First-principles data

Mg2HgZnS4 [Cm], +3% biaxial strain in the (010) plane by DFT-LDA => median energy of the optical transitions 5.660 eV, energy relative to the unstrained cell 12.74 meV/atom, mean in-plane stress, positive in tension 3.208 GPa
NbRuCu [I4mm] by AM05 => formation energy -0.04 eV per atom
Sn2Ge2SSe3 [I4/mmm], at 4 GPa by MACE-MPA-0 (machine-learned potential) => volume 23.1 Å³ per atom
HfNi₂Al₅ [I4/mmm], biaxial ε∥ = -4.5%, (001) plane by AM05 => density of states within about 0.2 eV of the Fermi level 0.267 states/eV per atom, energy relative to the unstrained cell 51.08 meV/atom
UAu₂Si₂ [I4/mmm] by r2SCAN meta-GGA => density of states within about 0.4 eV of the Fermi level 0.542 states/eV per atom, largest spin moment on one atom 2.607 μB [measured: ordered moment = 0.9 μB (tetragonal ThCr2Si2 type, single crystal, for U, 2 K, single-crystal neutron diffraction with bulk magnetization)]
La₂PbI₂ [R3̄m], biaxial ε∥ = +0.5%, (001) plane by r²SCAN+D3(BJ) => hole mass (harmonic mean over directions) 0.661 m_e, median energy of the optical transitions 2.028 eV, energy relative to the unstrained cell 0.356 meV/atom, mean in-plane stress, positive in tension 0.311 GPa
Co₂Pd₂Cu₃ [Imm2], using the Co₂Pd₂Ni₃ cell parameters by DFT (PBEsol) => mean distance to the nearest neighbour 2.504 Å, mean distance from the Cu site to its 12 nearest neighbours 2.546 Å
W₂MoSe₆ [P6̄m2] by evGW0@r²SCAN => calculated band gap 1.51 eV